Simulation summary

According to r2SCAN, ZrMnO<sub>4</sub> (P2<sub>1</sub>/c, #14) (using the TiMnO<sub>4</sub> cell parameters) has a hole mass (harmonic mean over directions) of 2.305 m_e and a largest spin moment on one atom of 2.666 μB. According to MACE-MPA-0 (machine-learned potential), Mn2FeCo4Ni5 (Pmm2) (-1.5% biaxial strain in the (001) plane) has a volume of 11.2 Å³ per atom. At the r2SCAN level, K<sub>2</sub>TaAlO<sub>6</sub> (Fm-3m, #225) (-3% axial strain in the [001] direction) shows a density of 5.413 g/cm³, a mean distance to the nearest neighbour of 2.067 Å, a shortest distance from K to its first shell of neighbours of 2.731 Å, a longest distance from K to its first shell of neighbours of 2.782 Å and a mean transverse strain of 0.741 %. At the r2SCAN level, Ni<sub>4</sub>Au<sub>2</sub>Ag<sub>3</sub> (C2/m, #12) (using the Pd<sub>4</sub>Au<sub>2</sub>Ag<sub>3</sub> cell parameters) (remark: doubtful) shows a density of states within about 0.2 eV of the Fermi level of 0.766 states/eV per atom. At the MACE-MPA-0 (machine-learned potential) level, TiNbMo<sub>5</sub> (Fmm2, #42) shows a formation energy of -0.06 eV per atom. According to HSE06, TlNbF<sub>8</sub> (Amm2, #38) (remark: doubtful: two programs disagree under PBEsol) has an extinction coefficient at 193 nm of 0.363. According to HSEsol, Ti<sub>5</sub>Al<sub>11</sub> (P4mm, #99) (+2.4% axial strain in the [110] direction) has a density of states within about 0.4 eV of the Fermi level of 0.318 states/eV per atom. At the r2SCAN level, TiAu4 (I4/m) (-2% biaxial strain in the (001) plane) shows a volume of 16.8 Å³ per atom. According to DD-PBE0, CO<sub>2</sub> (Pbcn, #60) has a calculated band gap of 12.04 eV. According to r2SCAN, YNi<sub>2</sub>In (P6<sub>3</sub>/mmc, #194) has a lattice constant a of 4.370 Å, a lattice constant c of 8.532 Å, a density of 7.556 g/cm³ and a mean distance to the nearest neighbour of 2.660 Å. According to LDA, PI<sub>5</sub> (P4/nmm, #129) (pressurized to 2 GPa) has a calculated band gap of 0.00 eV. According to PBE0, ordered PbZr<sub>0.5</sub>Ti<sub>0.5</sub>O<sub>3</sub> (Pmm2, #25) (ε<sub>biax</sub> = -0.75% in the (001) plane) has a calculated smallest direct gap of 4.344 eV. At the LDA (VWN) level, ZrCuSi (P6<sub>3</sub>/mmc, #194) shows a density of states within about 0.2 eV of the Fermi level of 0.487 states/eV per atom. According to HSE06+D3(BJ), C<sub>4</sub>H<sub>16</sub>Cl<sub>4</sub>FeN<sub>2</sub> (P2<sub>1</sub>/c, #14) (pressurized to 1 GPa) has a net magnetic moment of 0.15 μB per atom. According to TASK, Ca<sub>2</sub>AuO<sub>2</sub>I (R-3m, #166) (ε<sub>biax</sub> = +1.5% in the (10-10) plane) has a median energy of the optical transitions of 8.439 eV. According to LMBJ, montroydite (HgO) (Pnma) (-2.4% biaxial strain in the (010) plane, other dimensions held) (remark: doubtful: the result may have an error that comes from the set-up or the analysis) has a hole mass (harmonic mean over directions) of 2.040 m_e. At the HSEsol level, GeBi<sub>2</sub>S<sub>2</sub>Te<sub>2</sub> (Imm2, #44) (pressurized to 4 GPa) shows a calculated band gap of 0.00 eV. According to HSE12, AuPd<sub>2</sub>CuSn<sub>2</sub> (P3m1, #156) ([1-100] axis strained by +1%, remaining dimensions unchanged) has a density of states within about 0.2 eV of the Fermi level of 0.233 states/eV per atom, an energy relative to the unstrained cell of 1.014 meV/atom and a uniaxial stress, positive in tension of 1.813 GPa. According to HSE06, Pd<sub>3</sub>Co<sub>4</sub>Ru (Cm, #8) (remark: doubtful: it includes the strain energy of another functional's geometry) has a formation energy of -0.14 eV per atom. At the SOGGA level, Pt<sub>3</sub>In (I4/mmm, #139) shows a bulk modulus of 234 GPa. At the HSE06 level, Rb<sub>4</sub>CuAgP<sub>2</sub> (C2/m, #12) (C2/m ordering, 100% unlike pairs) shows a volume of 30.9 Å³ per atom. According to PBEsol, Ta<sub>5</sub>Zn<sub>3</sub> (I4/mcm, #140) (remark: doubtful: the average over energy may be far from the value at the Fermi level itself, and can even change the other way) has a density of states within about 0.4 eV of the Fermi level of 0.767 states/eV per atom. At the PET-OMat-S (machine-learned potential) level, K2SCl4I2 (I4/mmm) shows a formation energy of -0.98 eV per atom. According to PBEsol, KNaPuCl<sub>6</sub> (Cm, #8) has a largest spin moment on one atom of 4.280 μB. According to MS0, NaCl-type USb has a volume of 28.3 Å³ per atom. Experimentally, it has a volume of 29.66 Å³/atom (diffraction). According to PET-OMat-S (machine-learned potential), Ta<sub>11</sub>Cr (Cmmm, #65) (ε<sub>biax</sub> = -0.8% in the (100) plane) has an energy relative to the unstrained cell of 1.311 meV/atom and a mean in-plane stress, positive in tension of -1.456 GPa. According to MACE-MPA-0 (machine-learned potential), AuRuNiSi<sub>3</sub> (Pm, #6) has a bulk modulus of 143 GPa. According to PET-MAD-S 1.6 (machine-learned potential), MgSn2PbTe4 (P2/m) has a volume of 31.8 Å³ per atom. According to LDA, Mn4Fe2GeSi (P-4m2) (remark: doubtful) has a net magnetic moment of 0.52 μB per atom. At the PET-OMat-S (machine-learned potential) level, RbMgCrI<sub>6</sub> (P312, #149) shows a shear modulus (Hill average) of 5.57 GPa, a Young's modulus (Hill average) of 14.31 GPa, an elastic constant C11 of 25.66 GPa, an elastic constant C12 of 9.83 GPa, an elastic constant C13 of 6.79 GPa and an elastic constant C33 of 11.42 GPa. According to optPBE-vdW, In<sub>2</sub>SnC (P6<sub>3</sub>/mmc, #194) has a formation energy of 0.64 eV per atom. According to HSE06, K<sub>2</sub>GaH<sub>5</sub> (P4/mmm, #123) has an elastic constant C33 of 59.66 GPa, an elastic constant C44 of 14.57 GPa, a Poisson's ratio (Hill average) of 0.219, a longitudinal speed of sound in a polycrystal of 4.415 km/s, a transverse speed of sound in a polycrystal of 2.647 km/s and an elastic Debye temperature of 349.2 K.